Dy2NCl3 (Pbcn) by G₀W₀@r2SCAN (remark: 4f levels left out) -> calculated E_g,dir − E_g (G0W0, no excitonic effects) 0.06 eV
orthorhombic ScNbSi (Pnma, No. 62) by PBEsol -> E_f -0.6 eV atom⁻¹
rhombohedral B₆O (R3̄m, No. 166) by r2SCAN -> E_f -0.8 eV atom⁻¹
Sc2Se2S (Fddd) by r2SCAN -> E_f -2.0 eV atom⁻¹
CaBe5 (P6/mmm) by PBEsol -> E_f 0.1 eV atom⁻¹
monoclinic RbSc₃Te₅ (C2/m, No. 12), elements: metals by r2SCAN+rVV10 (remark: another defect is cheaper) -> lowest E_f (antisite pair) 2.79 eV
rhombohedral CsRbSn₂O₃ (R3̄m, No. 166) by HSE06 -> E_f -1.4 eV atom⁻¹
orthorhombic BaCdSiTe₄ (I222, No. 23) by r2SCAN+rVV10 -> net magnetic moment μ 0.0 μB/atom
monoclinic Cu₂Ti₄O₉ (C2/m, No. 12) by HSE06 -> calculated bandgap 2.3 eV
orthorhombic Ca₃Lu₂Ge₅ (Pbcm, No. 57), (120)-oriented surface by r2SCAN -> E_surf 0.9 J m⁻²
orthorhombic ordered In₀.₅Ga₀.₅As (Pna2₁, No. 33) by r2SCAN+rVV10 -> calculated bandgap 0.5 eV [expt.: In0.5Ga0.5As (alloy, F-43m): band gap 0.72 eV (polycrystal, 300 K, direct, n = 5e16 to 2.5e18 cm-3, photoconductivity)]
tetragonal Fe₂VAl (I4/mmm, No. 139) by HSE06 -> calculated min. direct gap 1.15 eV
rhombohedral Sb₂SeS₂ (R3̄m, No. 166) by r2SCAN+rVV10 -> E_b (hydrogenic donor) 0.5 meV, orbit radius of a donor electron in the hydrogenic model 145.7 Å, ε_static (point-charge screening) 124.0
orthorhombic ordered Cd₀.₇₅Zn₀.₂₅O (Pmn2₁, No. 31) by HSE06 -> calculated bandgap 1.3 eV [expt.: Cd0.75Zn0.25O (alloy, Fm-3m): optical gap 2.8 eV]
Sr16OsW7O40 (P1) by r2SCANh (remark: the magnetic order is undecided) -> maximum local moment m_max 0.79 μB, saturation magnetisation μ_0M_s 0.03 T
CaCdTe2 (R-3m) by HSE06 -> calculated min. direct gap 2.11 eV, calculated band gap including spin-orbit coupling 1.17 eV
Ag2CdSnTe2Se2 (Fmm2) by r2SCANh -> calculated bandgap 0.5 eV
tetragonal Li₃Zn₄NbSe₄S₄ (P4̄, No. 81) by HSE06 -> calculated bandgap 2.1 eV
S-phase MgCuAl₂ by r2SCAN -> atomic volume 16 Å^3/atom [expt.: volume 16.55 Å³/atom (diffraction)]
BaPtAu2Ga4 (P4/mmm), (102) surface by PBEsol -> E_surf 0.8 J m⁻²
SrBe4SnO7 (F-43m) by r2SCAN+rVV10 -> E_f -2.9 eV atom⁻¹
Zn(SH)2 (Fdd2) by r2SCAN -> net magnetic moment μ 0.0 μB/atom
monoclinic NaAgScInO₄ (P2₁/m, No. 11) by r2SCAN -> atomic volume 13 Å^3/atom
monoclinic Mg₅Zn₂O₇ (C2/m, No. 12), (203̄)-oriented surface by r2SCAN -> E_surf 1.3 J m⁻²
monoclinic ScHf₃N₅ (Cm, No. 8), Heᵢ defect by r2SCAN -> change in total magnetization of the cell upon insertion of one He atom 0.00 μB
orthorhombic Zr₆Ni₇Sn₆ (C222, No. 21), temperature: 1200 by PET-OMat, by classical dynamics -> mean α_L (300–1200 K) from uMLIP molecular dynamics 11.8 ppm/°C
tetragonal Cd₇P₂O₄S₆F₄ (P4̄, No. 81), (001)-oriented surface by r2SCAN+rVV10 -> IE (semilocal DFT) 7.59 eV, electron affinity E_ea calculated with a semilocal XC functional 5.80 eV
Cu(NO3)2 (P41212), (201) surface by r2SCAN+U+rVV10 (remark: may be polar) -> E_surf 0.1 J m⁻²
orthorhombic SrTaOF₅ (Pmmn, No. 59) by DD-RSH-CAM with spin-orbit coupling -> calculated energy by which the lowest direct gap exceeds the band gap with the DD-RSH-CAM functional 0.00 eV
trigonal Ti₂C (P3̄m1, No. 164) by r2SCAN -> atomic volume 13 Å^3/atom
Ge2TeI2 (R-3m), interstitial H by r2SCAN+rVV10, against HSE06's band edges -> depth of the donor charge transition level from the CBM 1.23 eV, acceptor ionisation energy (E_A − E_V) 0.41 eV, ionisation energy of the defect's deepest level with respect to the closer band edge 0.41 eV, E_f(H_i⁺, E_F = E_VBM) 1.22 eV
trigonal CaHfTeO₆ (P312, No. 149) by a hybrid's calculation of manganese's light (HSE06 ΔSCF on r2SCAN+U's structure, scaled to measurement) -> emission energy E_em of Mn²⁺ 2.46 eV